A two-dimensional (2D) nanosheet of MgBi2Te4 (R-3m, #166) (2-layer) was studied in HISS, where its ionization potential (IP) equals 5.42 eV.
The (10-10) surface of LaRuIn (P-62m) (12.9 Å film) was studied in vdW-DF-cx, where its vacuum work function equals 2.22 eV.
Na2SiN2 (C2/m, #12) was studied in PBEsol, where its B_0 equals 42 GPa.
ordered In0.75Ga0.25P0.25Sb0.75 (R3m, #160) was studied in r²SCAN, where its DOS near E_F (about ±0.2 eV) equals 0.030 states/eV per atom.
a MnPtF6(10-10) slab (R-3, #148) (d_slab = 7.6 Å) was studied in PBEsol+DMFT (remark: not the ground state), where its largest lasting magnetic moment of any d shell in the paramagnetic regime equals 4.841 Bohr magnetons and its instantaneous d-shell moment (maximum over sites) equals 4.858 Bohr magnetons.
MgMo4Ir5 (P4/mmm, #123) was studied in PBEsol (remark: doubtful), where its DOS near E_F (about ±0.4 eV) equals 0.656 states/eV per atom.
Within r2SCAN+D3(BJ), a neutral sulfur monovacancy (site 5 of 5) in Ti3S5Te (P3m1, #156) (36-atom host supercell) is found to have a DOS near E_F (about ±0.4 eV) of 0.504 states/eV per atom.
Calcium substituting for zirconium (12-fold site) in Zr5Te4 (I4/m, #87) (sublattice concentration 1/15) was studied in r²SCAN, where its a equals 10.91 Å, its c lattice constant equals 3.908 Å, its average distance from the dopant site to its 12 nearest neighbors equals 3.220 Å and its change in average atomic volume equals 1.603 %.
a rock-salt PuTe(110) slab (d_slab = 10.9 Å) was studied in PBEsol, where its vacuum work function equals 3.12 eV.
Within r2SCAN+D4, Cs2CuAuI6 (I4/mmm, #139) (remark: doubtful: it includes the strain energy of another functional's geometry) is found to have a heat of formation of -1.02 eV/atom.
Within MACE-MPA-0+D3(BJ) (machine-learned potential), BaNb2O6 (Pbam, #55) is found to have a B_0 of 119 GPa.
Within HSE06, a RbAgO2(100) slab (C2/c, #15) (d_slab = 16.3 Å) is found to have an ionization potential (IP) of 6.19 eV.
Barium substituting for potassium (next to 3 Bi and 6 K) in RbK2Bi (P-6m2, #187) (sublattice concentration 1/12) was studied in r²SCAN (remark: doubtful), where its ΔE_sub equals -0.38 eV.
Within PBEsol, the (010) surface of IrSiTe (P21/c) (12.5 Å film) is found to have a calculated lowest direct bandgap of 0.270 eV.
A neutral chlorine monovacancy in CsCdTlCl6 (P312, #149) (27-atom host supercell) was studied in DD-r2SCANH, where its calculated HOMO-LUMO gap equals 2.723 eV, its M_tot per cell equals 1 Bohr magnetons and its maximum spin magnetic moment on a single atom equals 0.335 Bohr magnetons.
Within PBEsol+D3(BJ), Sr4BiSbO (Cmcm, #63) (remark: doubtful: it includes the strain energy of another functional's geometry) is found to have a formation energy referenced to the I4/mmm phases of Sr4Bi2O and Sr4Sb2O of 0.953 meV per atom.
Within PBEsol, FrLuS2 (P6_3/mmc, #194) is found to have a heat of formation of -1.80 eV/atom.
Within r2SCAN+rVV10, a Ni2Ge3O8(100) slab (C2/m, #12) (d_slab = 14.1 Å) is found to have a maximum spin magnetic moment on a single atom of 1.684 Bohr magnetons.
Within PBEsol, MnFeHfSi2 (I-4m2, #119) (remark: without LO-TO splitting) is found to have a highest phonon wavenumber at q = 0 (without LO–TO splitting) of 503 cm⁻¹.
A neutral Au vacancy (14-fold site) in Sc5RhAu4 (P4/mmm) (40-atom cell) was studied in r²SCAN, where its maximum host-atom displacement Δr_max equals 0.235 Å.
BaFeSi3 (I4mm) was studied in HSE06, where its DOS near E_F (about ±0.2 eV) equals 0.502 states/eV per atom.
Within AM05, calcium substituting for sodium (site 2 of 3) in Na2PdO3 (C2/m, #12) (sublattice concentration 1/12) (remark: doubtful: it includes the strain energy of another functional's geometry) is found to have a ΔE_sub of -2.58 eV.
Tin substituting for tellurium in kesterite Cu2ZnGeTe4 (sublattice concentration 1/16) was studied in LDA, where its calculated HOMO-LUMO gap equals 0.000 eV.
Within LDA, a PdTeI(001) slab (P4_2/mmc, #131) (d_slab = 8.4 Å) is found to have a DOS near E_F (about ±0.2 eV) of 0.661 states/eV per atom.
When bulk LaBr3 (P63/m) is measured, the optical gap is 5.4 eV (10 K, synchrotron luminescence excitation spectra). Within sX-LDA, a hexagonal LaBr3(0001) slab (d_slab = 6.7 Å) is found to have a calculated lowest direct bandgap of 4.084 eV.
Within LDA, Cu2VS4 (P-42m, #111) is found to have a DOS near E_F (about ±0.4 eV) of 0.614 states/eV per atom.
a LaY2In(100) slab (I-4m2, #119) (d_slab = 7.1 Å) was studied in PBEsol, where its vacuum work function equals 3.19 eV.
Within HSE06, a Co2Pt2Ni7(110) slab (C2/m, #12) (d_slab = 9.7 Å) is found to have a DOS near E_F (about ±0.2 eV) of 0.197 states/eV per atom, a spin polarisation of the electronic states near the Fermi level of 6.97 % and a maximum spin magnetic moment on a single atom of 2.306 Bohr magnetons.
BaBi3 (Pm-3m, #221) was studied in HSE06 (remark: doubtful), where its average electron speed at the Fermi level equals 7.992 10⁵ m/s.
A neutral Ti vacancy (site 2 of 3) in ZrTi5C6 (P-3m1) (48-atom cell, from the pure elements) was studied in HSE06 (remark: doubtful: it includes the strain energy of another functional's geometry), where its defect formation enthalpy ΔH_f equals 10.62 eV.
a NbNiAl2(110) slab (P4/mmm, #123) (d_slab = 4.0 Å) was studied in PBEsol, where its surface energy equals 1.95 J/m2.
Within HSE06, Sn substituting for Cr (8-fold site) in Cr4VTe8 (P-3m1) (1 in 8) is found to have a M_tot per cell of 24.43 Bohr magnetons and a maximum spin magnetic moment on a single atom of 3.340 Bohr magnetons.